DFT results

CuInO₂ (No. 99) | GGA-PBE | mean atomic volume 13.2 A^3/atom [experiment: CuInO2 (R-3m): volume 13.60 Å³/atom (diffraction)]
ordered Hg₀.₅Zn₀.₅Se₀.₂₅S₀.₂₅Te₀.₅ (No. 25) | WC (remark: doubtful: it includes the strain energy of another functional's geometry) | heat of formation -0.33 eV/atom